Calculated properties

In5As3S3 (Pmm2)
functional: HSE06
calculated VBM–CBM gap: 1.0 eV

AlMg2La (F-43m, #216)
functional: anisotropic Eliashberg theory in PBEsol
critical temperature within the anisotropic Migdal–Eliashberg formalism: 0.0 K

NbEuO3 (Pm-3m, #221)
functional: r²SCAN
average volume per atom: 13 Å3/atom
lab value: NbEuO3 (Imma): volume 12.92 Å³/atom (90 K, diffraction)

HfBr3 (P63/mcm, #193)
functional: rev-vdW-DF2
E_form: -1.3 eV/atom

PN2H (P212121, #19)
functional: HSE06
calculated VBM–CBM gap: 6.2 eV

Be3Pd2Y (Cmmm, #65)
functional: r²SCAN
average volume per atom: 14 Å3/atom

AlNa2KF6 (Fm-3m, #225)
functional: r2SCAN+rVV10
total magnetic moment per atom: 0.0 Bohr magnetons per atom

L12 Pd3Ti
functional: r²SCAN
calculated density: 10.25 g/cc
decomposition energy ΔEd (compound minus competing phases): -74 meV atom⁻¹
density of states at the Fermi level: 0.32 per eV per atom